Calculated properties

vdW-DF2 predicts that B20 NiSi (P213) has a density of states N(E) averaged over approximately E_F ± 0.2 eV of 0.394 states/eV per atom.

DFT (LDA) gives V2MoCu (P4/nmm) a density of states N(E) averaged over approximately E_F ± 0.2 eV of 0.666 states/eV per atom.

DFT-HSE06 predicts that Fe3Ge (Pm-3m, No. 221) (biaxially strained by +1.6% in the (001) plane) has a density of states N(E) averaged over approximately E_F ± 0.2 eV of 0.351 states/eV per atom, a spin polarization near E_F of -29.96 %, a largest local spin magnetic moment μ_spin of 3.029 μ_B, a ΔE vs. the undeformed cell of 2.592 meV/atom and an average of the two in-plane principal stresses (tension taken as positive) of 2.145 GPa. Experiment gives unstrained Fe3Ge (Pm-3m) an ordered moment of 2.2 μB (for Fe, by magnetisation measurements).

HSE12 predicts that Zr6CuIn (Pm-3, No. 200) has a density of states N(E) averaged over approximately E_F ± 0.2 eV of 0.614 states/eV per atom, a G_VRH of 57.28 GPa, a VRH Young's modulus of 142.8 GPa, an elastic tensor component C11 of 199.0 GPa, an elastic tensor component C12 of 41.12 GPa and an elastic tensor component C44 of 46.12 GPa.

r2SCAN+SOC gives L12 AuTi3 a density of states N(E) averaged over approximately E_F ± 0.2 eV of 1.476 states/eV per atom.

DFT-PBEsol gives LaScC (Pmmn, No. 59) a density of states N(E) averaged over approximately E_F ± 0.2 eV of 1.082 states/eV per atom, a G_VRH of 21.16 GPa, a VRH Young's modulus of 54.65 GPa, a direction-averaged ρλ of 17.60 10⁻¹⁶ Ω m², a Voigt-Reuss-Hill Poisson ratio ν_VRH of 0.291 and a longitudinal wave velocity of the polycrystalline aggregate of 3.837 km/s.

SCAN+rVV10 gives Y2AsTe (R3m, No. 160) a density of states N(E) averaged over approximately E_F ± 0.2 eV of 0.489 states/eV per atom and an avg. Fermi velocity v_F of 3.998 10⁵ m/s.

DFT (LDA) predicts that ZrPt2SSe5 (P3m1, No. 156) has a density of states N(E) averaged over approximately E_F ± 0.2 eV of 0.134 states/eV per atom.

DFT-HSE06 gives HfB (Cmcm, No. 63) a density of states N(E) averaged over approximately E_F ± 0.2 eV of 0.322 states/eV per atom and an avg. Fermi velocity v_F of 6.613 10⁵ m/s.

DFT-r2SCAN gives Cr2Ga (I4/mmm, No. 139) a density of states N(E) averaged over approximately E_F ± 0.2 eV of 0.787 states/eV per atom and an avg. Fermi velocity v_F of 3.021 10⁵ m/s.

WC gives Ca3GaO (Pm-3m, No. 221) (biaxially strained by +0.8% in the (001) plane) a density of states N(E) averaged over approximately E_F ± 0.2 eV of 0.724 states/eV per atom.

DFT-r2SCAN gives NiAlGe (F-43m, No. 216) a density of states N(E) averaged over approximately E_F ± 0.2 eV of 0.330 states/eV per atom, an avg. Fermi velocity v_F of 9.203 10⁵ m/s, a direction-averaged Drude plasma frequency of 7.299 eV and a direction-averaged ρλ of 8.954 10⁻¹⁶ Ω m².